Computed values

r2SCAN gives Pt2Si (space group I4/mmm, #139) (+1.2% biaxial strain in the (100) plane) an average volume per atom of 15.6 Å^3/atom. As measured, unstrained Pt2Si (I4/mmm) has a volume of 15.49 Å³/atom (diffraction).
r2SCANh gives ZrTiTe4Br4 (space group C2, #5) a calculated band gap of 0.89 eV.
BEEF-vdW gives SrCoSi (space group P4/nmm, #129) an electronic density of states near the Fermi level (within about 0.2 eV) of 0.595 states/eV per atom.
RPA@r2SCAN predicts that BeSe (space group P-3m1, #164) has a relative energy vs. the sphalerite-type polymorph of 124.8 meV per atom.
PBEsol predicts that Rb2Li2PbO4 (space group C2/m) has an average volume per atom of 14.3 Å^3/atom.
GW (G0W0 from PBEsol) predicts that ScInSb2S6 (space group R3m, #160) (+3% biaxial strain in the (0001) plane) has a calculated band gap of 0.96 eV.
r2SCAN+SOC gives InGa5AlSb7 (space group R3m, #160) an average volume per atom of 29.8 Å^3/atom.
r2SCAN predicts that BaAu2BP (space group I4mm, #107) has a D_calc of 8.310 g/cm³, a mean NN distance of 2.257 Å, a lattice parameter a of 4.215 Å, a c-axis lattice parameter of 12.89 Å and a mean Au-site bond distance (CN = 4) of 2.601 Å.
r2SCAN predicts that CoPt2Ni (space group P2/m, #10) (-1.2% biaxial strain in the (001) plane) has an average volume per atom of 13.2 Å^3/atom.
optB88-vdW predicts that LaIrSiN (space group P4/nmm, #129) has an electronic density of states near the Fermi level (within about 0.2 eV) of 0.314 states/eV per atom.
LDA predicts that Fe2Co3Ge (space group P-3m1) (-1% uniaxial strain along [0001]) has an electronic density of states near the Fermi level (within about 0.2 eV) of 0.784 states/eV per atom, a spin polarization P close to the Fermi level of -54.89 % and a maximum local spin moment of 2.942 μB.
AM05 gives Nb3CrC4 (space group Pm-3m, #221) an electronic density of states near the Fermi level (within about 0.2 eV) of 0.368 states/eV per atom, a spin polarization P close to the Fermi level of 4.21 % and a maximum local spin moment of 2.034 μB.
PBEsol gives La6IrO12 (space group R-3, #148) a ΔEf of -2.94 eV per atom.
PBEsol predicts that ordered PbS0.8Te0.2 (space group R-3m, #166) (+2% biaxial strain in the (11-20) plane) has a calculated Eg^dir of 0.363 eV.
r2SCAN+SOC gives Pb3MgSnTe5 (space group R3m, #160) a ΔEf of -0.48 eV per atom.
TASK gives InGa6P7 (space group R3m, #160) (at 6 GPa) a calculated Eg^dir of 2.169 eV.
HSE06 predicts that CdBeZn2S4 (space group P3m1, #156) (+4.5% shear strain between [1-100] and [0001]) has a calculated band gap of 2.93 eV.
PET-OMAD-S (machine-learned potential) gives AlNbO4 (space group F-43m, #216) a shear modulus (VRH average) of 19.04 GPa, a modulus of elasticity (Hill average) of 53.52 GPa, a C11 of 110.0 GPa, a C12 of 86.20 GPa, a C44 of 26.08 GPa and a VRH Poisson's ratio of 0.405.
LDA predicts that Sc3NiAl5 (space group P-62m, #189) (on the lattice of La3NiAl5) has an electronic density of states near the Fermi level (within about 0.2 eV) of 0.456 states/eV per atom.
HSE12s gives Sn2CSi (space group P-6m2) a calculated band gap of 0.00 eV.
HSE06 predicts that Mg2NiAu (space group Fm-3m, #225) has an average volume per atom of 15.7 Å^3/atom.
LDA (VWN) predicts that Nb6InBi (space group Pm-3, #200) has a calculated band gap of 0.00 eV.
HSE06 predicts that ordered LiCl0.75Br0.25 (space group Pm-3m, #221) (-1.2% biaxial strain in the (001) plane) has a lowest zone-center optical phonon frequency (negative if imaginary) of 70.09 cm⁻¹.
PBEsol gives LuZnPO (space group R-3m, #166) (-2.4% uniaxial strain along [1-100]) (remark: doubtful) a low-frequency dielectric constant of 18.6.
r2SCAN gives HfZrZnAg (space group P4mm) an average volume per atom of 19.1 Å^3/atom.
LDA gives chalcopyrite BeSiAs2 (space group I-42d) an average volume per atom of 18.5 Å^3/atom.
r2SCAN gives Mg2Hg3Se3Te2 (space group R3m, #160) (+3% biaxial strain in the (0001) plane) an average volume per atom of 31.8 Å^3/atom.
PBEsol gives Cs2Pb2Cl5Br (space group Amm2, #38) an average volume per atom of 35.4 Å^3/atom.
HSE06 predicts that Rb2MgCdF6 (space group Fm-3m, #225) (+2.25% biaxial strain in the (001) plane, other dimensions held) has a calculated Eg^dir of 7.150 eV.
PET-OMat-S (machine-learned potential) predicts that Mn2FeSi (space group F-43m, #216) (remark: not the ground state) has a ΔEf of -0.38 eV per atom.
PET-OMat-S (machine-learned potential) gives Cu2NiCo (space group P4/mmm, #123) an average volume per atom of 11.3 Å^3/atom.
r2SCAN gives Cs2Y2S3Te (space group P3m1, #156) (-3% biaxial strain in the (0001) plane) a strain along the (0001) plane normal of 1.664 %.